Y2Pd2Ge (Immm, No. 71) by DFT (PBEsol) => DOS within ~0.2 eV of E_F 0.663 states/eV per atom, Voigt–Reuss–Hill shear modulus 32.08 GPa, Hill Young's modulus E_H 87.72 GPa, directionally averaged bare plasma frequency 3.681 eV, orientation-averaged ρλ product 16.14 10⁻¹⁶ Ω m², Poisson's ratio from the Hill-averaged bulk and shear moduli 0.367
CsSbO2 (C2/c, No. 15) by OFR2 => E_f -1.56 eV atom⁻¹
MgCdZn3O5 (Imm2, No. 44) by hybrid DFT (HSE06) => theoretical minimum direct band gap 2.227 eV
PtAu2Cu4 (I4/mmm) by rMS-RPBEl => E_f -0.02 eV atom⁻¹
Nb3Mo4 (R3m, No. 160) by MACE-MPA-0 (machine-learned potential) => compression modulus 268 GPa
Sn2Ge3Se2TeS2 (Cm) by PET-OMat-S (machine-learned potential) => highest phonon frequency at q = 0 for the cell used in the calculation 229.6 cm^-1
Rb3P (P6_3/mmc, No. 194) by BLYP => E_f -0.36 eV atom⁻¹
SnGeSi4 (I-4m2, No. 119), (001) biaxial strain, ε = -1.5% by DFT-LDA => E_strained − E_unstrained 4.695 meV atom⁻¹, mean in-plane stress (negative in compression) -2.260 GPa
LiAuH2 (R-3m, No. 166), uniaxially strained by -3% along [11-20], zero transverse strain by PBEsol+D3 => lowest zone-center optical phonon frequency (negative if imaginary) 266.1 cm^-1
cubic Ca2Si by hybrid DFT (HSE06) => theoretical VBM–CBM gap 1.02 eV [experimental value: Ca2Si (Pnma): band gap = 0.9 eV (298 K)]
La2ZnPtO6 (R-3, No. 148) by DFT (PBEsol) => θ_D^el 356.7 K
CoPt2Pd2 (I4mm, No. 107) by mBEEF => DOS within ~0.2 eV of E_F 1.153 states/eV per atom, spin polarization near the Fermi level -34.22 %, maximum local spin moment 2.208 μB
Ir2Pt (Immm) by hybrid DFT (HSE06) (remark: doubtful: it includes the strain energy of another functional's geometry) => E_f 0.07 eV atom⁻¹
Al2B (P-3m1, No. 164) by DFT (PBEsol) => DOS within ~0.2 eV of E_F 0.266 states/eV per atom, directionally averaged bare plasma frequency 9.239 eV, in-plane Drude plasma frequency 9.509 eV, unscreened plasma frequency along c 8.671 eV, orientation-averaged ρλ product 7.493 10⁻¹⁶ Ω m², in-plane ρ_0 × λ (⊥ c) 7.136 10⁻¹⁶ Ω m²
InGaB2N4 (I-42m, No. 121) by hybrid DFT (HSE06) => theoretical VBM–CBM gap 3.30 eV
CaMg2Sb2 (P-3m1, No. 164), uniaxial strain ∥ [11-20]: +1.5% by DFT (PBEsol) => V/N 28.1 Å^3/atom [experimental value: unstrained CaMg2Sb2 (P-3m1): volume = 28.51 Å³/atom (diffraction)]
NaSc2NbO6 (R3, No. 146) by hybrid DFT (HSE06) => E_f -3.13 eV atom⁻¹
Mg5Au3 (Cmmm, No. 65) by DFT (r2SCAN) => V/N 18.3 Å^3/atom
Hf2SnTiO8 (Cmm2) by revPBE0 => theoretical VBM–CBM gap 4.88 eV
NiAuIn (Imma, No. 74), uniaxial strain ∥ [010]: +2% by MACE-MPA-0 (machine-learned potential) (remark: without LO-TO splitting) => top zone-centre optical mode 210 cm^-1
Si3GeSn2 (P3m1, No. 156) by LAK => E_f 0.16 eV atom⁻¹
Ti3NbN (Pm-3m, No. 221) by DFT (PBEsol) => V/N 14.1 Å^3/atom
Sc3Al2AgSe8 (R3m, No. 160) by hybrid DFT (HSE06) => theoretical VBM–CBM gap 1.14 eV
Zr2Pt2GaSb (I-42d, No. 122), under 2 GPa by hybrid DFT (HSE06) (remark: without LO-TO splitting) => top zone-centre optical mode 245 cm^-1
InGa3BBi5 (R3m) by PET-OMat-S (machine-learned potential) => lowest zone-center optical phonon frequency (negative if imaginary) 19.43 cm^-1
CuPt2NiAl4 (Cmmm, No. 65) by DFT (PBEsol) => intrinsic resistivity at 300 K 15.1 μΩ·cm
Ba4Zn2SbAsBi2 (Cm, No. 8) by r2SCAN+D3(BJ)-ATM (remark: doubtful: the gap is so narrow that the bands may be inverted) => orientationally averaged effective hole mass (harmonic average) 0.169 m0
In3BN3P (P3m1), -1% biaxial strain in the (11-20) plane by AM05 => V/N 14.5 Å^3/atom
Sr2Au2ZnSi5 (Amm2, No. 38), uniaxial strain ∥ [100]: +0.5% by r2SCAN+SOC => DOS within ~0.2 eV of E_F 0.344 states/eV per atom, E_strained − E_unstrained 0.088 meV atom⁻¹, σ_uniaxial (tensile > 0) 0.377 GPa
Nb3Au (Pm-3n, No. 223) by BEEF-vdW => V/N 18.1 Å^3/atom [experimental value: volume = 17.56 Å³/atom (diffraction)]
BaAg2Ga2 (I4/mmm, No. 139) by hybrid DFT (HSE06) => compression modulus 49 GPa
TaW3 (Immm, No. 71), (001) biaxial strain, ε = +1% by PET-OMAD-S (machine-learned potential) => lowest zone-center optical phonon frequency (negative if imaginary) 140.4 cm^-1